DFT results

| crystal | symmetry | system | theory | remark | result | expt. |
|---|---|---|---|---|---|---|
| RbIr₄GaAl₂Ge | P4/nmm | - | r2SCAN+rVV10 | - | energy relative to competing phases 27 meV per atom; N(E_F) 0.24 per eV per atom | - |
| PbAl2O4 | Cm | - | r2SCAN | - | density 5.62 g cm⁻³; atomization energy per atom 5.72 eV atom⁻¹ | PbAl2O4 (P21): density 5640 kg/m³, or 5.64 g/cm³ |
| NiGaSi | F-43m | - | r2SCAN | - | density 6.26 g cm⁻³; energy relative to competing phases 23 meV per atom; atomization energy per atom 4.41 eV atom⁻¹; N(E_F) 0.30 per eV per atom | - |
| thorite (thorium orthosilicate) | - | - | r2SCAN | - | net magnetic moment μ 0.00 Bohr magnetons per atom | - |
| Pb₃Ta₂S₄ | R3̄m | - | r2SCAN+rVV10 | - | mean atomic volume 22.6 A^3/atom | - |
| FeReO₅(010) | Cc | - | r2SCAN+U+rVV10 | - | VBM depth below vacuum 7.23 eV | - |
| cubic barium tin oxide | - | neutral O monovacancy | r2SCAN | - | total magnetic moment difference (cell with one vacancy minus perfect cell) 0.00 Bohr magnetons | - |
| Ti₆O₇N₃(110) | Cm | slab: large | r2SCAN | - | r²SCAN adsorption energy of H -0.51 eV | - |
| Ti₂CO(001) | I4₁/amd | - | r2SCAN | - | γ_surf 1.77 J/m^2 | - |
| Tl₄MnRu₃O₁₄ | R3̄m | neutral O monovacancy, at the O-rich extreme | r2SCAN | - | defect formation energy 0.73 eV | - |
| Zr₅Cd₄PbB₈ | R3m | - | r2SCAN | - | mean atomic volume 14.4 A^3/atom | - |
| ZnAu₂GeO₄(110) | I4̄2d | - | r2SCAN | - | VBM depth below vacuum 6.13 eV | - |
| Li₈TaO₆(1̄11) | P1̄ | - | r2SCAN | - | γ_surf 0.03 J/m^2 | - |
| Zn₂InSbTe₂ | Imm2 | - | HSE06 | - | calculated direct band gap 1.48 eV | - |
| Nb₄S₉ | R3m | scheme: MBD-FI, parts: layers | HSE06+TS (on r2SCAN+rVV10's structures, with its gain from restacking) | - | HSE06 exfoliation energy E_exf with TS dispersion correction 17.3 meV/Å² | - |
| Rb₆K₁₂Tm₅AuV₁₂O₄₈ | C2/m | - | r2SCAN | 4f moments left out | net magnetic moment μ 0.00 Bohr magnetons per atom | - |
| KBaPtAlTe₄ | I4/mcm | - | a learned potential, on a structure that the potential relaxed and DFT didn't | - | equilibrium volume V_0 from ML force field relaxation only (no DFT relaxation) 30.64 A^3/atom; energy of formation ΔE_f from a machine-learned interatomic potential at the geometry optimized with that potential rather than DFT -1.010 eV atom⁻¹; ML-potential decomposition energy (negative if stable, structure relaxed by the potential and not by DFT) 114 meV per atom | - |
| Zr2Si | I4/mcm | (110) surface | r2SCAN+rVV10 | - | γ_surf 2.54 J/m^2 | - |
| Gd12V11O36 | P-1 | - | r2SCAN | - | E_f -3.26 eV atom⁻¹ | - |
| CsSc12Zr8B4S18 | Pmm2 | - | r2SCAN+rVV10 | - | mean atomic volume 18.8 A^3/atom | - |
| NaZr7Al6C10Bi2 | P-3m1 | - | r2SCAN | - | E_f -0.64 eV atom⁻¹ | - |
| BiInO3 | Pna21 | - | HSE06 | - | calculated direct band gap 4.37 eV; density 8.71 g cm⁻³; energy relative to competing phases 44 meV per atom | - |
| Ge₃I₄Br₂ | P3̄m1 | - | r2SCAN+rVV10 | - | K_0 19 GPa | - |
| Fe₆Ga(112̄6) | R3̄m | - | r2SCAN | - | γ_surf 2.41 J/m^2 | - |
| Pd7Se6 | P4/mmm | - | r2SCAN | - | net magnetic moment μ 0.00 Bohr magnetons per atom | - |
| Ti₃O(101̄2) | P6₃/mmc | - | r2SCAN | - | workfunction 3.88 eV | - |
| InPO₄ (indium(III) phosphate) | I4₁/amd | - | HSE06 | - | mean atomic volume 11.0 A^3/atom | InPO4 (Cmcm): volume 11.75 Å³/atom (diffraction) |
| Ta₃VC₄ | Pm3̄m | - | r2SCAN | - | mean atomic volume 10.8 A^3/atom | - |
| La₅Ag₂Sb | I4/mcm | compare: mixture | RPBE | - | volume V from the Hammer–Hansen–Nørskov functional (RPBE) 32.40 A^3/atom; ΔE_f (RPBE) -0.434 eV atom⁻¹; maximum atomic moment m_max at the RPBE level 0.00 Bohr magnetons | - |
| InSe (indium(II) selenide) | P3̄m1 | - | r2SCAN | - | density 5.22 g cm⁻³; energy relative to competing phases -56 meV per atom; atomization energy per atom 3.14 eV atom⁻¹ | InSe (rhombohedral, R3m): density 5.59 g/cm³ |
| Y₃₂RhBi₁₅Sb₁₆(100) | Pm3̄m | - | r2SCAN | on the Y8RhBi6Sb side of (100), next to Rh and Y, at a higher saddle than the lowest, with the bond at 1.22 Å | E_TS(N₂ dissociation, r²SCAN) 0.02 eV | - |
| GeAs₄Te₇ | P3̄m1 | - | HSE06 | - | calculated E_gap 0.51 eV | - |